DFT-PBEsol run on Ti3VSi8 (space group C222, #21), +2% biaxial strain in the (001) plane finished: longest Ti–neighbour distance in the first coordination sphere = 2.808 Å, strain along the (001) plane normal = -0.665 %
RPBE run on wurtzite Si0.5Ge0.5 finished: bulk elastic modulus = 68 GPa
TPSS run on PtAgCuAl (space group Pmmm), +0.5% uniaxial strain along [010] finished: theoretical bandgap energy = 0.0 eV
DFT-PBEsol run on KSc2AgO4 (space group C2/m, #12), -1.5% uniaxial strain along [100] finished: cell volume per atom = 13 A^3/atom
DFT-r2SCAN run on HfNb2N3 (space group P-3m1, #164), on the lattice of HfZr2N3 finished: theoretical bandgap energy = 0.0 eV
PBE+D3(BJ) run on Zn3In2Te6 (space group P3m1) finished: ρ = 5.888 g/cc, avg. NN distance rNN = 2.690 Å, unit-cell parameter a = 4.308 Å, c-axis lattice parameter = 20.90 Å, average distance from the Te site to the atoms in its nearest-neighbour shell = 2.727 Å
RPBE run on Sc2GaN3 (space group Immm) finished: average electron effective mass = 0.39 m_e
PET-OMat-S (machine-learned potential) run on HfNiSi2 (space group Pmm2, #25) finished: cell volume per atom = 15 A^3/atom
DFT-PBE run on BiOI, sheet, +3% uniaxial strain along a shortest lattice vector, other dimensions held finished: theoretical minimum direct energy gap = 1.826 eV
PET-MAD-S 1.6+D3(BJ) (machine-learned potential) run on SnPI (space group Cm, #8), +2.25% shear strain between [010] and [001] finished: elastic strain energy = 0.869 meV atom⁻¹, shear component of the stress tensor = 0.430 GPa
DFT-PBE run on ordered LaSb0.25As0.75 (space group Pm-3m, #221) (remark: without LO-TO splitting) finished: highest-frequency Γ mode without LO–TO splitting = 151 cm⁻¹
DFT-PBE run on TaGeSi (space group I4mm, #107) finished: ΔHf = -0.3 eV per atom
DFT-PBE run on BiSbSTe2, sheet (remark: doubtful) finished: valence band maximum below the vacuum level = 5.0 eV
GFN1-xTB (tight binding) run on SnSi7Ge8 (space group P-4m2) finished: theoretical bandgap energy = 0.3 eV
PET-MAD-S 1.6 (machine-learned potential) run on Li2BiSbO6 (space group P4/m, #83), at 6 GPa finished: cell volume per atom = 11 A^3/atom
MACE-MPA-0 (machine-learned potential) run on CuTaS3 (space group Pnma, #62), +1% biaxial strain in the (001) plane finished: cell volume per atom = 21 A^3/atom; vs experiment: unstrained CuTaS3 (Pnma): volume = 19.80 Å³/atom (diffraction)
PBE0 run on Mg4GeSiO8 (space group F-43m), on the lattice of Mg4SnSiO8 finished: theoretical bandgap energy = 6.0 eV
GW (G0W0@PBE) run on cubic perovskite BaZrO3, at 4.5 GPa finished: theoretical bandgap energy = 4.6 eV; vs experiment: BaZrO3 (cubic perovskite, Pm-3m) at ambient pressure: band gap = 4.8 eV (powder, UV-visible spectroscopy)
DFT-PBE run on InCu3O2 (space group P2, #3), +2.4% uniaxial strain along [100] finished: cell volume per atom = 16 A^3/atom
MACE-MPA-0 (machine-learned potential) run on Cu4In3ScO8 (space group P2/m) finished: modulus of rigidity (Hill average) = 32.39 GPa, VRH Young's modulus = 88.63 GPa, ν (Hill average) = 0.368, isotropic aggregate VP = 5.226 km/s, polycrystalline transverse sound velocity = 2.387 km/s, Debye temperature ΘD from the average sound velocity = 331.7 K
DFT-PBEsol run on ordered Ge0.25Si0.75O2 (space group Immm, #71), -0.75% biaxial strain in the (001) plane finished: cell volume per atom = 8 A^3/atom
DFT-PBEsol run on ordered ZrS1.25Se0.75 (space group Cm, #8) finished: ρ = 4.473 g/cc, avg. NN distance rNN = 2.579 Å, unit-cell parameter a = 12.71 Å, lattice constant b = 7.355 Å, c-axis lattice parameter = 7.396 Å, β angle of the conventional unit cell = 125.0 degrees
DFT-PBEsol run on ordered In0.5Ga0.5P0.25As0.75 (space group Pm, #6), -2.4% biaxial strain in the (001) plane finished: longest P–neighbour distance in the first coordination sphere = 2.546 Å, strain along the (001) plane normal = 1.662 %
GFN1-xTB (tight binding) run on zinc-blende Si0.5Sn0.5 finished: cell volume per atom = 27 A^3/atom
HSE06@PBE run on CdPb3O4, sheet, +2.4% biaxial strain in its plane (remark: doubtful) finished: conduction band minimum below the vacuum level = 2.6 eV
DFT-PBEsol run on LaLuAl2O6 (space group Imm2) (remark: doubtful) finished: orientationally averaged effective hole mass (harmonic average) = 0.996 m_e
PBE+D3(BJ) run on WMo2ReS8 (space group P3m1) finished: unit-cell parameter a = 3.149 Å, c-axis lattice parameter = 24.01 Å, ρ = 6.592 g/cc, avg. NN distance rNN = 2.400 Å
DFT-r2SCAN run on ordered W0.5Mo0.5S2, sheet, +2% biaxial strain in its plane finished: valence band maximum below the vacuum level = 5.9 eV
vdW-DF-C09 run on FeCo7 (space group P4/mmm, #123), -0.5% uniaxial strain along [100] finished: density of states within about 0.2 eV of the Fermi energy = 1.156 states/eV per atom, spin polarization near the Fermi level = -58.16 %, largest single-site spin moment (m_max) = 2.558 μ_B
DFT-PBEsol run on GeTi3O8 (space group Pmmm, #47) finished: average electron effective mass = 0.61 m_e
vdW-DF-cx run on ordered MgS0.625Se0.375 (space group P3m1, #156) finished: orientationally averaged effective hole mass (harmonic average) = 0.773 m_e
SCAN run on Hg6PBi (space group P-6m2, #187) finished: density of states within about 0.2 eV of the Fermi energy = 0.474 states/eV per atom